First-principles data

Compound	Space group	System	observed	Theory	Remark	Result
FeCo3Ru4Ni6 intermetallic	Pm	-	-	r²SCAN	-	formation energy 0.2 eV/atom
Ga6AsP5	C222	+1.6% axial strain in the [010] direction	-	GGA-PBEsol	-	V/N 21 Å³ per atom
AlH3 (aluminium hydride)	R-3c	P = 10 GPa	AlH3 (Pnnm) at ambient pressure: volume = 9.52 Å³/atom (293 K, diffraction)	vdW-DF-C09	-	V/N 7 Å³ per atom
SnZn3Se3Te	R3m	-	-	r²SCAN	-	DOS near EF (about ±0.2 eV) 0.163 states/eV per atom
Mn3As	Pm-3n	-	-	GGA-PBEsol	-	formation energy 0.0 eV/atom
CrNi6Sn	P4/mmm	-	-	PET-OMat-S (machine-learned potential)	-	bulk elastic modulus 175 GPa
CuMo8	I4/mmm	-	-	LDA	-	DOS near EF (about ±0.2 eV) 0.797 states/eV per atom
ordered Mg0.4Zn0.6S	Imm2	-1% axial strain in the [010] direction	-	GGA-PBEsol	-	effective mass of electrons 0.20 m0
Ba2TlPCl2	P-6m2	-	-	GGA-PBEsol	doubtful	mh* (harmonic average over directions) 4.635 m0
GaAlPAs	Pmm2	-	-	TASK	-	E_onset (α = 10 μm⁻¹) 3.463 eV; reflectance at 589 nm 24.56 %; n at 589 nm 2.965; extinction coefficient k at 589 nm 0.000; n at 193 nm 2.214; extinction coefficient k at 193 nm 2.779
M'-type lutetium tantalate	-	biaxially strained by +1.5% in the (010) plane, cell otherwise fixed	-	HSE	-	calculated energy gap 5.7 eV
Mg2In2Se3Te2	P-3m1	-	-	r²SCAN	-	mh* (harmonic average over directions) 0.362 m0